DFT results

MS2 gives ordered Mg0.5Zn0.5Se (P3m1) ((0001) in-plane biaxial strain of +1%) an electron effective mass of 0.16 m_e. PET-OMat-S (machine-learned potential) predicts that antifluorite Rb2S ((110) in-plane biaxial strain of +1.2%) has an energy relative to the unstrained cell of 1.031 meV/atom and a mean in-plane stress, positive in tension of 0.328 GPa. r2SCAN+SOC predicts that LaAuGe (P63mc) (-0.75% biaxial strain in the (0001) plane) has an energy relative to the unstrained cell of 1.239 meV/atom and a mean in-plane stress, positive in tension of -1.140 GPa. GGA-PBEsol gives ordered Mg0.5Zn0.5O (R-3m) ((0001) plane strained biaxially by +4.5%, remaining dimensions unchanged) an energy relative to the unstrained cell of 43.11 meV/atom and a mean in-plane stress, positive in tension of 15.47 GPa. Measurements on unstrained AlN (P63mc) find a volume of 10.43 Å³/atom (diffraction). MEAM (force field) predicts that AlN (+2% uniaxial strain parallel to [11-20]) has a volume of 10.5 Å³/atom. WC gives cubic Laves phase SrPd2 a density of states within about 0.2 eV of the Fermi level of 0.485 states/eV per atom. GW (G₀W₀@PBE) gives LiHF2 (R-3m) a calculated band gap of 12.69 eV. In experiments on SrTe (Fm-3m), the bulk modulus is 40 GPa. GGA-PBEsol predicts that B1 SrTe has a bulk modulus of 36 GPa. As measured, V3Si (Pm-3n) has a band gap of 0 eV (a metal, no gap). SCAN gives A15 V3Si (Pm-3n) a calculated band gap of 0.00 eV. DFT-LDA predicts that Al3P2Sb (P3m1) has a calculated band gap of 0.17 eV. r2SCAN meta-GGA predicts that W2VN3 (P-6m2) (same cell size and shape as Nb2VN3) (remark: doubtful) has a resistivity from phonons at 300 K (in the basal plane) of 29.05 μΩ cm. In experiments on TiSi (Pnma), the Young's modulus is 214.84 GPa. PET-OMAD-S (machine-learned potential) predicts that TiSi (Fm-3m) has a shear modulus (Hill average) of 29.54 GPa, a Young's modulus (Hill average) of 81.56 GPa, an elastic constant C11 of 280.6 GPa, an elastic constant C12 of 30.38 GPa, an elastic constant C44 of 4.05 GPa and a Poisson's ratio (Hill average) of 0.381. GGA-PBEsol predicts that W2MoN3 (P-6m2) has a resistivity times mean free path, ρλ (in the basal plane) of 6.085 10⁻¹⁶ Ω m², a resistivity times mean free path, ρλ (along c) of 6.266 10⁻¹⁶ Ω m², a Poisson's ratio (Hill average) of 0.311, a longitudinal speed of sound in a polycrystal of 6.611 km/s, a transverse speed of sound in a polycrystal of 3.462 km/s and an elastic Debye temperature of 534.6 K. In the lab, unstrained GaP (F-43m) shows a volume of 20.24 Å³/atom (diffraction). GGA-PBE predicts that GaP ((001) in-plane biaxial strain of -0.8%) has a volume of 20.7 Å³/atom. GGA-PBE gives hexagonal La2O2S (P-3m1) a calculated band gap of 3.00 eV. GGA-PBEsol gives InAuAgSn (P3m1) a resistivity at 300 K of 10.9 μΩ cm. GGA-PBEsol predicts that WNbGeSi3 (P4mm) has a lowest optical phonon at the zone centre (negative if imaginary) of 144.2 cm⁻¹, a resistivity from phonons at 300 K (along c) of 47.36 μΩ cm, an electron-phonon coupling constant λ of 0.191 and an electrons' mean free path at 300 K of 13.59 nm. r2SCAN meta-GGA gives MoAl2 (P6/mmm) (remark: doubtful) a mean Fermi velocity of 4.121 10⁵ m/s. In experiments on KF (Fm-3m), the bulk modulus is 31.8 GPa (adiabatic). DFT-LDA predicts that KF (Fm-3m) has a bulk modulus of 44 GPa. Experimentally, AgCl (Fm-3m) at ambient pressure has a band gap of 3.2 eV (indirect). HSE06@PBE gives rock-salt AgCl (Fm-3m) (at 4 GPa) a calculated band gap of 2.35 eV. GGA-PBEsol predicts that L10 NiCu (P4/mmm) (remark: without LO-TO splitting) has a highest zone-center phonon of 291 cm-1. LDA (VWN) gives Ta2VN3 (P-62m) a density of states within about 0.2 eV of the Fermi level of 0.208 states/eV per atom. PET-OMAD-S (machine-learned potential) predicts that TaMo (Pm-3m) (on the lattice of WMo) has a shear modulus (Hill average) of 66.82 GPa, a Young's modulus (Hill average) of 185.0 GPa, an elastic constant C11 of 383.1 GPa, an elastic constant C12 of 208.9 GPa, an elastic constant C44 of 55.92 GPa and a Poisson's ratio (Hill average) of 0.385. In the lab, PbTiO3 (P4mm) shows a = 3.902, c = 4.147 Å (tetragonal). GGA-PBEsol predicts that tetragonal PbTiO3 (P4mm) (remark: doubtful) has a lattice constant c of 4.259 Å. PBE+D3(BJ) predicts that LaCd2Ge2 (P-3m1) has a calculated band gap of 0.00 eV. When unstrained NaNO2 (Imm2) is measured, the volume is 13.83 Å³/atom (diffraction). GGA-PBEsol predicts that NaNO2 (Imm2) (-0.5% biaxial strain in the (010) plane) has a volume of 13.2 Å³/atom. GGA-PBEsol gives CsO3Br (R3m) a calculated smallest direct gap of 3.919 eV. GGA-PBEsol predicts that BaMg2Sb2 (C2/m) has a shear modulus (Hill average) of 25.76 GPa, a Young's modulus (Hill average) of 63.50 GPa, a Poisson's ratio (Hill average) of 0.233, a longitudinal speed of sound in a polycrystal of 4.050 km/s, a transverse speed of sound in a polycrystal of 2.391 km/s and an elastic Debye temperature of 249.3 K. Experimentally, NaBr (Fm-3m) has a highest zone-centre phonon of 135 cm⁻¹ (film, far-infrared transmission). GGA-PBEsol predicts that rock-salt NaBr (Fm-3m) (pressure: 1 GPa) (remark: without LO-TO splitting) has a highest zone-center phonon of 153 cm-1. HSE06@PBE predicts that antifluorite Rb2Se (Fm-3m) (+1.5% biaxial strain in the (001) plane, other dimensions held) has a calculated smallest direct gap of 2.849 eV. PET-MAD-S 1.6+D3(BJ) (machine-learned potential) gives CdCl2 (R-3m) (pressure: 1.5 GPa) a mean lattice thermal conductivity at 300 K of 3.285 W/(m K), a lattice thermal conductivity across the c axis at 300 K of 3.986 W/(m K), a lattice thermal conductivity along the c axis at 300 K of 1.882 W/(m K) and a mean lattice thermal conductivity at 300 K with a single isotope of each element of 3.322 W/(m K). PET-OMAD-S (machine-learned potential) predicts that rutile MgF2 (P42/mnm) (at 3 GPa) has a lowest optical phonon at the zone centre (negative if imaginary) of -48.60 cm⁻¹.